Formula, Symmetry, System, Method, Remark, Result, expt.
triclinic BaSrN2Cl, "P-1, #2", -, DFT-PBEsol, -, bulk modulus 46 GPa, -
tetragonal NbAs, "I4_1md, #109", -, DFT-r2SCAN, -, volume 17.6 Å3/atom, volume = 17.39 Å³/atom (diffraction)
orthorhombic W2B3, "Imm2, #44", -, PET-OMat-S (machine-learned potential), without LO-TO splitting, ω_max(Γ) 802 cm^-1, -
HgZn5S3Se3, P3m1, -, PET-OMat-S+D3(BJ) (machine-learned potential), -, Hill-averaged shear modulus G_H 26.63 GPa; Young's modulus E in the Hill approximation 70.29 GPa; elastic stiffness c11 105.2 GPa; elastic stiffness c12 45.41 GPa; elastic stiffness c13 40.80 GPa; elastic stiffness c33 120.3 GPa, -
trigonal RuCoPbO6, "P312, #149", pressure: 8 GPa, DFT-r2SCAN, -, volume 10.7 Å3/atom, -
tetragonal Sr2Li2MgO2Se2, "I4/mmm, #139", -, MACE-MPA-0+D3(BJ) (machine-learned potential), -, "elastic stiffness c44 47.78 GPa; Poisson's ratio (Hill) 0.187; speed of sound (longitudinal, polycrystalline) 5.523 km s⁻¹; shear sound speed (polycrystalline) 3.427 km s⁻¹; Debye temperature Θ_D from the average sound velocity 438.5 K", -
cubic Ba2RuH6, "Fm-3m, #225", -, DFT-r2SCAN, -, volume 14.4 Å3/atom, -
trigonal HfPtSe3Te, "P3m1, #156", under biaxial strain of +1.5% in the (0001) plane, r2SCAN+D3(BJ), -, volume 25.4 Å3/atom, -
NbWS3Se, P3m1, -, rVV10+SOC, -, DOS within ~0.2 eV of E_F 0.528 states/eV per atom, -
monoclinic MgCdHgMnO4, "Cm, #8", -, PET-OMat-S (machine-learned potential), not the ground state, "Hill-averaged shear modulus G_H 22.70 GPa; Young's modulus E in the Hill approximation 63.07 GPa; Poisson's ratio (Hill) 0.389; speed of sound (longitudinal, polycrystalline) 4.493 km s⁻¹; shear sound speed (polycrystalline) 1.913 km s⁻¹; Debye temperature Θ_D from the average sound velocity 259.5 K", -
orthorhombic HfSn2GeO8, "Cmm2, #35", -, GAM, -, ε_∞ (isotropic average) 4.323; directionally averaged long-wavelength refractive index 2.079, -
orthorhombic ZnSiO3, "Amm2, #38", -, DFT-PBEsol, doubtful, hole eff. mass (directional harmonic avg.) 1.806 m0, -
ZnTe, -, under +3% shear between [001] and [110], r2SCAN+D3(BJ)-ATM, -, frequency of the lowest Γ-point optical mode (negative values denote imaginary frequencies) 177.7 cm^-1; ε_∞ (isotropic average) 7.844; directionally averaged long-wavelength refractive index 2.801, "unstrained ZnTe (cubic, F-43m): electronic permittivity = 7.3 (300 K); unstrained ZnTe (cubic, point group -43m, F-43m): refractive index = 3.06 (single crystal, at 589 nm)"
orthorhombic InBiO4, "Cmmm, #65", under biaxial strain of +0.75% in the (001) plane, r2SCAN+D3(BJ), -, "strain-induced change in total energy 1.097 meV per atom; average in-plane normal stress (+ tensile, − compressive) 1.754 GPa", -
CaZn2As2, P-3m1, "-3% biaxial strain in the (0001) plane, other dimensions held", DFT (LDA), -, hole eff. mass (directional harmonic avg.) 0.149 m0, -
orthorhombic MgZnO2, "Cmmm, #65", -, DFT-r2SCAN, -, volume 12.3 Å3/atom, -